MgSSeZn in Pmm2 (+2% biaxial (001) strain at constant perpendicular cell length) was studied in r2SCAN, where its theoretical E_g (direct) equals 2.511 eV.

PdInNiSn2 in P3m1 (on the lattice of PdAuNiSn2) was studied in r2SCAN, where its average distance from each atom to its closest neighbor equals 2.663 Å and its average nearest-neighbor distance at the 11-coordinate In site equals 2.958 Å.

Within r2SCAN+rVV10, As2PbS4 in R-3m is found to have a ΔH_f of -0.26 eV per atom.

CsCl-type InRh (-3% biaxial (001) strain at constant perpendicular cell length) was studied in r2SCAN, where its minimum optical phonon frequency ω_min at the Γ point (imaginary modes negative) equals 201.1 cm-1.

Ag3As11 in Cm (+1% biaxial strain in the (001) plane) was studied in HSE06, where its theoretical band gap E_g equals 0.87 eV.

Within PBEsol+D3(BJ), α-AgGaO2 (sheared by +1.5% between the [11-20] and [0001] axes) is found to have a total energy per atom referenced to zero strain of 0.110 meV atom⁻¹ and a shear stress of 0.200 GPa.

Within r2SCAN+SOC, LuPd in Cmcm is found to have a ΔH_f of -0.96 eV per atom.

Within MS-PBEl, GaMoNbSc in Cmm2 is found to have an atomic volume of 17.7 Å³/atom.

CaMgS2 in Cmcm was studied in r2SCAN, where its ΔH_f equals -1.99 eV per atom.

Within EAM (force field), MoW4 in Fmmm (uniaxial strain ε = +1.6% along [010]) is found to have a minimum optical phonon frequency ω_min at the Γ point (imaginary modes negative) of 77.67 cm-1.

Al3As2InN2 in P3m1 (sheared by +1.2% between the [1-100] and [11-20] axes) was studied in MACE-MPA-0 (machine-learned potential) (remark: without LO-TO splitting), where its highest Γ-point phonon frequency equals 659 cm-1.

Within AFQMC, Be4SSe3 in I4mm is found to have a cohesive energy per atom of 4.010 eV per atom.

Within HLE16, CdGa4P4S in R3m is found to have an average ε_∞ of 7.503 and a direction-averaged n(0) of 2.739.

CoLaNiSe6Y in R3 was studied in WC (remark: doubtful: it includes the strain energy of another functional's geometry), where its mixing energy relative to La2CoNiSe6 and Y2CoNiSe6 in the R-3 structure equals 10.11 meV atom⁻¹.

When unstrained BaBiO3 (R-3) is measured, the volume is 16.58 Å³/atom (diffraction). rhombohedral BaBiO3 (ε_biax = +0.75% in the (11-20) plane) was studied in HSE06, where its atomic volume equals 16.5 Å³/atom.

Within r2SCAN+rVV10, hexagonal graphite (C) (under uniaxial strain of +2% in the [1-100] direction, other dimensions fixed) is found to have a minimum optical phonon frequency ω_min at the Γ point (imaginary modes negative) of 46.41 cm-1.

Within rVV10, LiS8 in P-1 (at p = 6 GPa) is found to have a distance from S to its farthest first-shell neighbor of 1.922 Å and a volume strain ε_V of -14.44 %.

Experiment gives unstrained SrTiO3 (cubic, Pm-3m) a refractive index of 2.409 (at 589 nm, synthetic). Experiment gives unstrained SrTiO3 (perovskite, Pm-3m) an electronic permittivity of 5.2. Within r2SCAN, cubic SrTiO3 in Pm-3m (+3.38% shear strain between [110] and [001]) is found to have a minimum optical phonon frequency ω_min at the Γ point (imaginary modes negative) of -112.3 cm-1, an average ε_∞ of 5.648 and a direction-averaged n(0) of 2.377.

Within PET-OMAD-S (machine-learned potential), Hg2SeTe2Zn in Imm2 (uniaxial strain ε = -3.6% along [100]) is found to have a minimum optical phonon frequency ω_min at the Γ point (imaginary modes negative) of 13.24 cm-1.

Within GFN1-xTB (tight binding), C2Ge5Sn in R3m (ε_biax = -1.5% in the (0001) plane) is found to have an atomic volume of 19.0 Å³/atom.

Within r2SCAN, BiO6Sr2Ta in Fm-3m (remark: without LO-TO splitting) is found to have a highest Γ-point phonon frequency of 847 cm-1.

FrRb2Ag3As2 in R-3m was studied in rev-vdW-DF2, where its ΔH_f equals -0.36 eV per atom.

As2CsMg4P in P4/mmm was studied in r2SCAN+D3(BJ) (remark: without LO-TO splitting), where its highest Γ-point phonon frequency equals 330 cm-1.

Within r2SCAN, CsNdO2 in R-3m (at p = 2 GPa) is found to have a net magnetic moment μ of 0.75 μB per atom.